CdMgSe<sub>2</sub> (R-3m, rhombohedral) by PBEsol+D3(BJ) -> relative energy E<sub>rel</sub> (reference: P-6m2 structure) -85.91 meV atom⁻¹
U2Cu4Sb5 (I4/mmm) by PBEsol -> net magnetization 0.36 μB/atom
Fe<sub>7</sub>Hf<sub>2</sub> (C2/m, monoclinic), +3.38% shear strain between [100] and [010] by N12 -> electronic density of states near the Fermi level (within about 0.2 eV) 0.963 states/eV per atom, spin polarisation of the electronic states near the Fermi level -31.32 %, maximum atom-resolved spin moment 2.186 μB
La2PtAs2 (P63/mmc), -3% biaxial strain in the (0001) plane by HSE06 -> electronic density of states near the Fermi level (within about 0.2 eV) 0.217 states/eV per atom
Cd3Hg2Se5 (R3m) by Stillinger-Weber (force field) -> V/N 27.9 A^3/atom
C<sub>20</sub>F<sub>18</sub>N<sub>4</sub> (P-1, triclinic) by PET-MAD-S 1.6+D3(BJ) (machine-learned potential) (remark: without LO-TO splitting) -> maximum zone-center phonon frequency (no LO-TO splitting) 1702 1/cm
F<sub>6</sub>MoNb (Fm-3m, cubic) by r2SCAN -> maximum atom-resolved spin moment 2.409 μB
SrCu3O4 (Cmmm) by r2SCAN -> V/N 13.3 A^3/atom
Ca<sub>4</sub>O<sub>10</sub>Zr<sub>3</sub> (I4/mmm, tetragonal) by rigid-ion Morse (force field) (remark: without LO-TO splitting) -> maximum zone-center phonon frequency (no LO-TO splitting) 940 1/cm
AlCu<sub>8</sub> (I4/mmm, tetragonal) by PBEsol (remark: without LO-TO splitting) -> maximum zone-center phonon frequency (no LO-TO splitting) 304 1/cm
BaF<sub>6</sub>Ir (R-3m, rhombohedral), +3% uniaxial strain along [11-20], other dimensions held by r2SCAN -> electronic density of states near the Fermi level (within about 0.2 eV) 0.704 states/eV per atom, spin polarisation of the electronic states near the Fermi level -99.97 %, maximum atom-resolved spin moment 0.723 μB, σ<sub>uniaxial</sub> (tensile > 0) 2.361 GPa
C<sub>2</sub>MnSc<sub>2</sub> (C2/m, monoclinic) by PBEsol -> E<sub>f</sub> -0.48 eV per atom
1T-HfSe<sub>2</sub> (P-3m1, trigonal), +4.5% uniaxial strain along [1-100] by B1WC -> calculated energy band gap 1.25 eV; vs measured: unstrained HfSe2 (1T octahedral layered, P-3m1): band gap 1.13 eV
LaPb<sub>2</sub>Pt (P4/nmm, tetragonal) by SevenNet-0 (machine-learned potential) (remark: doubtful: it relaxed to a cell whose proportions differ from the given one's by over 8%) -> E<sub>f</sub> -0.61 eV per atom
Li<sub>2</sub>Na<sub>2</sub>O<sub>2</sub>S<sub>2</sub>Ti (C2/m, monoclinic) by HSE06 -> calculated minimum vertical band gap 1.190 eV, median photon energy of the optical transitions 5.923 eV
CdMgTe<sub>4</sub>Zn<sub>2</sub> (P3m1, trigonal) by PBEsol -> calculated energy band gap 1.09 eV
As<sub>2</sub>CuO<sub>6</sub> (P-1, triclinic), on the lattice of CuV2O6 by PBEsol -> net magnetization 0.11 μB/atom
AgSn2Se3 (C2/m), Immm order by r2SCAN -> V/N 24.4 A^3/atom
B19 MoRh (Pmma), -2.4% uniaxial strain along [100] by r2SCAN -> electronic density of states near the Fermi level (within about 0.2 eV) 0.802 states/eV per atom, Fermi-surface average of v<sub>F</sub> 4.946 10⁵ m/s, elastic strain energy 12.17 meV atom⁻¹, σ<sub>uniaxial</sub> (tensile > 0) -10.99 GPa
In2AlP2As (P3m1) by HSE06 -> V/N 24.7 A^3/atom
Au<sub>6</sub>LaSi<sub>2</sub> (P4/mmm, tetragonal) by r2SCAN+rVV10 -> V/N 18.4 A^3/atom
FeIr6Cu (P4/mmm), -1.2% uniaxial strain along [110] by SOGGA (remark: doubtful) -> V/N 13.2 A^3/atom
Al<sub>3</sub>Ti<sub>4</sub> (P6/mmm, hexagonal), -1% uniaxial strain along [11-20] by HSE06 -> electronic density of states near the Fermi level (within about 0.2 eV) 0.385 states/eV per atom, elastic strain energy 1.312 meV atom⁻¹, σ<sub>uniaxial</sub> (tensile > 0) -2.694 GPa
As<sub>3</sub>PSn<sub>2</sub>Zn<sub>2</sub> (C2, monoclinic) by GW (G0W0@HSE06) -> calculated minimum vertical band gap 1.069 eV